DFT results

At the DFT-r2SCAN level, Ga2AlBP4 (space group Amm2) (-3% uniaxial strain along [010]) (remark: without LO-TO splitting) shows a highest optical phonon frequency at Γ of 641 cm^-1.
At the MACE-MPA-0 (machine-learned potential) level, CuLaS$_2$ (space group P3m1) (remark: without LO-TO splitting) shows a highest optical phonon frequency at Γ of 311 cm^-1.
At the DFT-PBEsol level, InAl2N3 (space group Imm2) (+3.6% biaxial strain in the (001) plane) (remark: without LO-TO splitting) shows a highest optical phonon frequency at Γ of 679 cm^-1.
At the PET-OMat-S+D3(BJ) (machine-learned potential) level, BeCsP (space group P4/nmm) (remark: without LO-TO splitting) shows a highest optical phonon frequency at Γ of 552 cm^-1.
According to PET-OMAD-S (machine-learned potential), Cu$_4$CdCaO$_6$ (space group Pmm2) ((100) biaxial strain, ε = -3%) (remark: without LO-TO splitting) has a highest optical phonon frequency at Γ of 618 cm^-1.
At the PET-OMat-S (machine-learned potential) level, Pt$_3$Mo (space group Pmmn) ((100)-plane biaxial strain: +1.6%, cell clamped out of plane) (remark: without LO-TO splitting) shows a highest optical phonon frequency at Γ of 175 cm^-1.
According to DFT-PBEsol, K2MgGeSe4 (space group I-42m) (+2.4% biaxial strain in the (110) plane) (remark: without LO-TO splitting) has a highest optical phonon frequency at Γ of 292 cm^-1.
According to PET-OMat-S (machine-learned potential), SnCd$_2$SiP$_4$ (space group I$\bar{4}$) (remark: without LO-TO splitting) has a highest optical phonon frequency at Γ of 438 cm^-1.
According to DFT-r2SCAN, InSiP (space group R3m) (remark: without LO-TO splitting) has a highest optical phonon frequency at Γ of 468 cm^-1.
At the HSE06+D3(BJ) level, ThCu$_2$Br$_6$ (space group P$\bar{3}$1m) (remark: without LO-TO splitting) shows a highest optical phonon frequency at Γ of 194 cm^-1.
According to MACE-MPA-0 (machine-learned potential), SnInNi$_6$ (space group P$\bar{6}$m2) (remark: without LO-TO splitting) has a highest optical phonon frequency at Γ of 239 cm^-1.
At the optB88-vdW level, Ag$_2$Te$_2$Se (space group C2/m) (remark: without LO-TO splitting) shows a highest optical phonon frequency at Γ of 165 cm^-1.
According to DFT-PBEsol, NiFeP (space group P$\bar{6}$2m) (shear strain of +3.6% between the [11$\bar{2}$0] and [0001] directions) (remark: without LO-TO splitting) has a highest optical phonon frequency at Γ of 452 cm^-1.
According to PET-OMat-S (machine-learned potential), Y$_4$ZnSe$_7$ (space group Cm) (remark: without LO-TO splitting) has a highest optical phonon frequency at Γ of 215 cm^-1.
At the DFT-r2SCAN level, CdPd$_6$Hf (space group P4/mmm) (constrained to the HfPd$_6$In lattice) (remark: without LO-TO splitting) shows a highest optical phonon frequency at Γ of 196 cm^-1.
At the r2SCAN+D3(BJ) level, Zr$_4$P$_2$Se$_3$S (space group Pm) (uniaxial strain ∥ [100]: -2.25%, transverse dimensions constant) (remark: without LO-TO splitting) shows a highest optical phonon frequency at Γ of 391 cm^-1.
At the DFT-HSE06 level, manganese disilicide (space group P4/mmm) (remark: without LO-TO splitting) shows a highest optical phonon frequency at Γ of 539 cm^-1.
According to r2SCAN+D3(BJ), Mo$_3$TiS$_5$Te$_3$ (space group P3m1) (remark: without LO-TO splitting) has a highest optical phonon frequency at Γ of 441 cm^-1.
At the EAM (force field) level, Pt$_5$Fe$_4$ (space group I4/mmm) (remark: without LO-TO splitting) shows a highest optical phonon frequency at Γ of 279 cm^-1.
At the DFT-r2SCAN level, PbGeTe4 (space group I422) (+0.5% biaxial strain in the (001) plane) (remark: without LO-TO splitting) shows a highest optical phonon frequency at Γ of 176 cm^-1.
According to SevenNet-0 (machine-learned potential), CuLuOTe (space group P4/nmm) (remark: without LO-TO splitting) has a highest optical phonon frequency at Γ of 450 cm^-1.
According to DFT-PBEsol, HgO (space group R3m) (on the lattice of CdO) (remark: without LO-TO splitting) has a highest optical phonon frequency at Γ of 401 cm^-1.
At the GFN1-xTB (tight binding) level, brookite (titanium(IV) oxide) (shear strain of +2.25% between the [100] and [001] directions) (remark: without LO-TO splitting) shows a highest optical phonon frequency at Γ of 744 cm^-1. Measurements on unstrained TiO2 (P42/mnm) find a highest zone-centre phonon of 828 cm⁻¹ (300 K, polarised Raman).
According to DFT-HSE06, SnMnSr$_2$O$_6$ (space group I4/m) ((001)-plane biaxial strain: +2.4%, cell clamped out of plane) (remark: without LO-TO splitting) has a highest optical phonon frequency at Γ of 751 cm^-1.